{"formula": "rhombohedral Al5Sb4Bi", "sg": "R3m", "xc": "DFT-PBEsol", "volume [Å^3/atom]": 29.8}
{"formula": "tetragonal Fe2B", "sg": "I4/mcm", "xc": "DFT-PBEsol", "volume [Å^3/atom]": 8.6, "experimental value": "volume 9.24 Å³/atom (diffraction)"}
{"formula": "MgBrI", "sg": "P3m1", "case": "-1.6% uniaxial strain along [11-20]", "xc": "DFT (LDA)", "volume [Å^3/atom]": 28.3}
{"formula": "rhombohedral Pb7C4Ge3", "sg": "R3m", "case": "at a pressure of 3 GPa", "xc": "DFT-PBEsol", "volume [Å^3/atom]": 21.8}
{"formula": "monoclinic Co3NiCu2", "sg": "Cm", "case": "+2% uniaxial strain parallel to [010]", "xc": "DFT-PBE", "volume [Å^3/atom]": 11.3}
{"formula": "K2NiF4-type Ba2SnO4", "xc": "MACE-MPA-0 (machine-learned potential)", "volume [Å^3/atom]": 17.0, "experimental value": "volume 16.17 Å³/atom (diffraction)"}
{"formula": "alpha-quartz GeO2", "sg": "P3221", "case": "biaxial ε∥ = +2.4%, (0001) plane", "xc": "PET-OMat-S (machine-learned potential)", "volume [Å^3/atom]": 14.9, "experimental value": "unstrained GeO2 (P3121): volume 13.54 Å³/atom (298 K, diffraction)"}
{"formula": "monoclinic In4Ga2P3As3", "sg": "Cm", "case": "biaxial ε∥ = -1.5%, (001) plane", "xc": "PET-MAD-S 1.6 (machine-learned potential)", "volume [Å^3/atom]": 24.6}